DFT results

Crystal	Symmetry	Functional	Remark	Result	experimental value
δ′-dititanium nitride	-	PBEsol	-	average volume per atom 12.3 Å3/atom	volume 12.58 Å³/atom (diffraction)
aluminum chloride oxide	Pmmn	LDA	doubtful	harmonic mean of the directional hole effective masses 1.625 m₀	-